Simulation summary

r²SCAN+rVV10 gives orthorhombic Zn(NH2)F [I212121] a volume per atom of 9.9 A^3/atom.
DFT-r2SCAN predicts that ZrSiSb [P4/nmm] has a volume per atom of 20.4 A^3/atom.
DFT-r2SCAN predicts that scheelite-type LuVO4 [I41/a] has a volume per atom of 11.4 A^3/atom. In the lab, LuVO4 (I41/amd) shows a volume of 12.80 Å³/atom (298 K, diffraction).
r²SCAN+rVV10 predicts that Cs6ZrTeF8 [Fm-3m] has a volume per atom of 26.3 A^3/atom.
DFT-r2SCAN gives orthorhombic Sc3Bi2Se [Fddd] a volume per atom of 24.8 A^3/atom.
r²SCAN+rVV10 gives orthorhombic Sr3SnF2 [Cmcm] a volume per atom of 27.3 A^3/atom.
r²SCAN+rVV10 predicts that CuMg3AlTe5 [C222] has a volume per atom of 30.7 A^3/atom.
r²SCAN+rVV10 predicts that triclinic AgCd4Al(BF4)4F12 [P-1] has a volume per atom of 11.9 A^3/atom.
DFT-r2SCAN predicts that GaSbO4 [P21212] has a volume per atom of 10.6 A^3/atom.
DFT-r2SCAN predicts that rhombohedral Th2Ta4Al7 [R-3m] has a volume per atom of 18.6 A^3/atom.
r²SCAN+rVV10 predicts that tetragonal zinc metaborate (ZnB2O4) [I-4] has a volume per atom of 8.2 A^3/atom.
PBE0 gives alpha-lithium aluminium oxide a volume per atom of 8.0 A^3/atom. Experimentally, LiAlO2 (P41212) has a volume of 10.43 Å³/atom (345 K, diffraction).
DFT-r2SCAN predicts that Mg2ZrSn2Se8 [P212121] has a volume per atom of 26.3 A^3/atom.
DFT-r2SCAN predicts that monoclinic PbHf3O8 [P2] has a volume per atom of 12.6 A^3/atom.
r²SCAN+rVV10 predicts that Mg2HfO4 [R-3m] has a volume per atom of 11.0 A^3/atom.
DFT-r2SCAN gives orthorhombic CsNb5W4Si18N36 [Amm2] a volume per atom of 13.6 A^3/atom.
DFT-r2SCAN predicts that Zn3Ge5Re4O6N10 [Cm] has a volume per atom of 10.4 A^3/atom.
r²SCAN+rVV10 gives hexagonal CsMo35Sb14P28 [P-6] a volume per atom of 19.1 A^3/atom.
DFT-r2SCAN gives tetragonal Ag2BiO4 [P43] a volume per atom of 13.3 A^3/atom.
r²SCAN+rVV10 gives tetragonal MgSnP2 [I-42d] a volume per atom of 24.8 A^3/atom.
HSEsol gives rhombohedral CdIn3Ge3SbO14 [R-3m] a volume per atom of 10.7 A^3/atom.
DFT-r2SCAN predicts that cubic Zr3TaC4 [Pm-3m] has a volume per atom of 12.5 A^3/atom.
DFT-PBEsol gives La3Sb2Se3 [P4/nmm] a volume per atom of 27.3 A^3/atom.
DFT-r2SCAN gives cubic Ho4PtAl [F-43m] a volume per atom of 25.4 A^3/atom.